DFT results

Within HSE06, CeSnO<sub>4</sub> (space group P4/mmm) (biaxial ε<sub>∥</sub> = -3%, (001) plane) (remark: without LO-TO splitting) is found to have a top zone-centre optical mode of 662 1/cm.
Within r²SCAN, HfPtPdAg (space group I-4m2) is found to have a cell volume per atom of 17 Å^3/atom.
GeSi5C2 (space group Amm2) (at 1.5 GPa) was studied in GFN1-xTB (tight binding), where its lowest ω<sub>opt</sub>(Γ) (< 0 if imaginary) equals 61.58 1/cm.
Within PBEsol+DMFT, Ru<sub>5</sub>Co (space group P4/mmm) is found to have a calculated band-gap energy of 0.0 eV.
Within SOGGA11, Cs<sub>3</sub>F<sub>2</sub>Br (space group P-3m1) is found to have a ⟨ε<sub>∞</sub>⟩ of 2.312, an orientationally averaged refractive index in the long-wavelength limit of 1.520 and an optical anisotropy Δn (n<sub>e</sub> − n<sub>o</sub>) of 0.021.
CuGaSTe (space group I2<sub>1</sub>2<sub>1</sub>2<sub>1</sub>) was studied in r2SCAN+D3(BJ)-ATM, where its hole effective mass (harmonic mean over directions) equals 0.246 m_e.
Within r2SCAN+SOC, Ta<sub>2</sub>W<sub>4</sub>Ru (space group R-3m) is found to have a cell volume per atom of 16 Å^3/atom.
ordered Al<sub>1.5</sub>In<sub>0.5</sub>S<sub>3</sub> (space group Cm) (biaxial ε<sub>∥</sub> = +3%, (001) plane) was studied in r²SCAN, where its distance from Al to its farthest first-shell neighbor equals 2.350 angstrom and its strain along the (001) plane normal equals -1.297 %.
InGa<sub>2</sub>Al<sub>3</sub>As<sub>4</sub>Sb<sub>2</sub> (space group Cm) was studied in PBEsol, where its bulk modulus B<sub>0</sub> equals 61 GPa.
Within LDA, ordered Sn<sub>0.375</sub>Ge<sub>0.25</sub>Si<sub>0.375</sub> (space group Cm) is found to have an E<sub>mix</sub> (ref. Ge<sub>5</sub>Si<sub>3</sub> and Sn<sub>5</sub>Si<sub>3</sub>, both Cm) of 30.09 meV/atom.
Within DSH, Rb2SnCl6 (space group R-3) is found to have a calculated band-gap energy of 5.9 eV. Measurements on Rb2SnCl6 (Fm-3m) find an optical gap of 4.42 eV (powder, diffuse reflectance).
Within BEEF-vdW, Mg<sub>2</sub>MnHf<sub>3</sub>Ir<sub>6</sub> (space group Immm) is found to have a net magnetization of 0.4 Bohr magnetons per atom.
Ag<sub>2</sub>La<sub>2</sub>ON<sub>3</sub> (space group Pm) was studied in PBEsol (remark: without LO-TO splitting), where its top zone-centre optical mode equals 510 1/cm.
Within MACE-MPA-0 (machine-learned potential), Si<sub>2</sub>GeO<sub>6</sub> (space group Cc) is found to have a cell volume per atom of 14 Å^3/atom.
ZrGe (space group Cmcm) ((001) in-plane biaxial strain of +3%, no out-of-plane cell relaxation) was studied in HSE12, where its lowest ω<sub>opt</sub>(Γ) (< 0 if imaginary) equals 92.27 1/cm.
ordered Mg<sub>0.5</sub>Zn<sub>0.5</sub>S (space group I-42d) (uniaxially strained by +2% along [110]) was studied in r²SCAN, where its lowest ω<sub>opt</sub>(Γ) (< 0 if imaginary) equals 104.3 1/cm.
rock salt SrO (space group Fm-3m) was studied in PBEsol, where its mean phonon thermal conductivity κ<sub>ph</sub> at a temperature of 300 K equals 12.17 W m-1 K-1 and its mean κ<sub>lat</sub> of the monoisotopic crystal at T = 300 K equals 12.21 W m-1 K-1. As measured, it has a thermal conductivity of 10 W/(m K) (ceramic, 298 K).
orthorhombic MgSiO<sub>3</sub> perovskite was studied in r²SCAN, where its formation energy per atom equals -2.9 eV/atom. In the lab, it shows a formation enthalpy of -1445.1 kJ/mol, or -2.9955 eV/atom (perovskite, 298.15 K).
Within PBEsol, Ag2MgZnAs2 (space group P-4m2) is found to have a cell volume per atom of 20 Å^3/atom.
LiBaSrO<sub>6</sub>I (space group R3) was studied in HSE06, where its calculated band-gap energy equals 4.2 eV.
Within HSE06, CrGe<sub>2</sub> (space group P6<sub>2</sub>22) is found to have a calculated min. direct gap of 1.296 eV and a hole effective mass (harmonic mean over directions) of 1.684 m_e.
Within MS-B86bl, AlGa<sub>2</sub> (space group Fd-3m) is found to have a formation energy per atom of 0.1 eV/atom.
Within r²SCAN, IrRhPt10 (space group I4/mmm) (-1.5% biaxial strain in the (001) plane) is found to have a mean density of states in a window of roughly ±0.4 eV centred on E<sub>F</sub> of 1.413 states/eV per atom, a strain energy of 7.170 meV/atom and an average in-plane normal stress (+ tensile, − compressive) of -5.298 GPa.
Within LDA, MgGaAlSe2Te2 (space group C2) is found to have a cell volume per atom of 27 Å^3/atom.